[DFT-PBE] Pb2CdS3 in P-3m1: formation enthalpy = -0.52 eV atom⁻¹
[DFT-PBE] Al1 Cu2 Ni1 in Cmmm, (010) plane strained biaxially by -1.5%: electronic density of states near the Fermi level (within about 0.2 eV) = 0.504 states/eV per atom, average electron speed at the Fermi level = 4.795 10⁵ m/s, strain energy per atom = 2.172 meV per atom, average in-plane stress (tensile positive) = -1.883 GPa
[HSE06@PBE] monoclinic sodium carbonate, (010) plane strained biaxially by +1%: computed VBM–CBM gap = 5.96 eV
[SevenNet-l3i5 (machine-learned potential)] Cs1 F6 Sn1 Tl1 in P3m1: G_Hill = 6.47 GPa, VRH Young's modulus = 16.21 GPa, stiffness matrix element C11 = 28.10 GPa, stiffness matrix element C12 = 12.82 GPa, stiffness matrix element C13 = 6.01 GPa, stiffness matrix element C33 = 9.72 GPa
[GW (G0W0@PBE)] boron nitride in Fmm2: computed lowest direct band-gap energy E_dir = 6.221 eV; vs lab value: BN (hexagonal (h-BN), P63/mmc): smallest direct gap = 6.4 eV (film, 300 K, photocurrent spectroscopy)
[PBEsol+D3(BJ)] germanium nitride in P31c, (0001) plane strained biaxially by +1%: computed VBM–CBM gap = 2.26 eV
[PET-OMat-S (machine-learned potential)] ordered InP0.5As0.5 in P-4m2, +1.5% axial strain in the [001] direction (remark: without LO-TO splitting): highest phonon wavenumber at q = 0 (without LO–TO splitting) = 280 cm-1
[DFT (LDA)] SnSiO4 in Cmmm: atomic volume = 9.7 A^3/atom
[rVV10] Cd1 O2 Sn1 in P4/nmm, at 0.5 gigapascals: atomic volume = 16.8 A^3/atom
[DFT-PBE] Bi1 Na2 O6 Sb1 in R3, (0001) plane strained biaxially by +0.5%: atomic volume = 14.5 A^3/atom
[MACE-MPA-0 (machine-learned potential)] MgCdZn2O4 in P3m1, +2% biaxial strain in the (11-20) plane, other dimensions held: strain energy per atom = 8.092 meV per atom, average in-plane stress (tensile positive) = 4.648 GPa
[rev-vdW-DF2] ordered In1.5Al0.5BN3 in Cm: theoretical density = 5.438 g/cm3, average nearest-neighbor distance ⟨d_NN⟩ = 1.740 Å, lattice constant a = 13.07 Å, cell length b = 2.981 Å, cell length c = 8.045 Å, β angle of the conventional unit cell = 111.6 deg
[CHGNet 0.3.0 (machine-learned potential)] C1 Ge2 Si1 in R3m, at 12 gigapascals: atomic volume = 14.1 A^3/atom
[PET-OMat-S (machine-learned potential)] Al5 Ni1 in C2/m, (001) plane strained biaxially by +4.5%: strain energy per atom = 15.68 meV per atom, average in-plane stress (tensile positive) = 3.301 GPa
[rev-vdW-DF2] Cs4 Pb1 Se6 Sn1 in Cm: computed lowest direct band-gap energy E_dir = 0.997 eV
[PET-OMAD-S (machine-learned potential)] C5 Hf1 Nb2 Ta2 in P-1, P-1 atomic arrangement: B_0 = 278 GPa
[DFT (LDA)] B2 C3 Cd6 O3 in Pmm2: atomic volume = 14.0 A^3/atom
[rev-vdW-DF2] arsenolite (arsenic trioxide) (remark: without LO-TO splitting): highest phonon wavenumber at q = 0 (without LO–TO splitting) = 740 cm-1; vs lab value: As2O3 (P21/c): highest zone-centre phonon = 814 cm⁻¹ (Raman)
[DFT-PBE] Sb4GaVO10 in Cm, -1.6% biaxial strain in the (001) plane: strain energy per atom = 3.190 meV per atom, average in-plane stress (tensile positive) = -1.857 GPa
[PET-OMat-S (machine-learned potential)] In1 Pb1 Pt1 in Imma: formation enthalpy = -0.22 eV atom⁻¹
[PBE0@PBE] Br1 Cl1 I4 Rb2 Sn1 in I4mm: computed lowest direct band-gap energy E_dir = 1.973 eV
[DFT (LDA)] PtPdSi in F-43m, -3% uniaxial strain along [001]: atomic volume = 14.8 A^3/atom
[PBE+D3(BJ)] ordered Zr0.5Ti0.5S2 in P-3m1: lattice constant a = 3.510 Å, cell length c = 11.22 Å, theoretical density = 3.708 g/cm3, average nearest-neighbor distance ⟨d_NN⟩ = 2.488 Å, smallest first-neighbour distance of titanium = 2.443 Å, longest Ti bond length in the first coordination shell = 2.443 Å
[PBE+D3(BJ)] demicheleite-(Cl) (bismuth sulfochloride) in Pnma: atomic volume = 25.3 A^3/atom; vs lab value: volume = 25.79 Å³/atom (diffraction)
[SevenNet-l3i5 (machine-learned potential)] GeSb2Te4 in R-3m, -1% uniaxial strain along [1-100]: strain energy per atom = 0.225 meV per atom, uniaxial stress (tension positive) = -0.262 GPa
[HSEsol] Lu1 O6 Pb2 Ta1 in R3, at the lattice parameters of LaPb2TaO6: computed lowest direct band-gap energy E_dir = 3.280 eV
[SevenNet-l3i5 (machine-learned potential)] Zn3SeTe2 in I-4m2, -1.2% uniaxial strain along [001]: atomic volume = 27.4 A^3/atom
[DFT-PBE] P1 Se3 Sn1 in P21/c: atomic volume = 27.2 A^3/atom; vs lab value: volume = 25.23 Å³/atom (diffraction)
[DFT-PBEsol] Ag1 Cu1 Ga2 Se4 in I-4, at 1.5 gigapascals: computed lowest direct band-gap energy E_dir = 0.155 eV
[DFT (r2SCAN)] HfGeTi2O8 in P2, +2.4% biaxial strain in the (001) plane: strain energy per atom = 12.67 meV per atom, average in-plane stress (tensile positive) = 7.192 GPa
[AM05] Br1 P1 Ti2 in P-6m2, (0001) plane strained biaxially by -1%: electronic density of states near the Fermi level (within about 0.2 eV) = 0.545 states/eV per atom, average electron speed at the Fermi level = 2.414 10⁵ m/s
[DFT-PBE] LiAg2 in Fd-3m, -2% biaxial strain in the (001) plane: atomic volume = 19.5 A^3/atom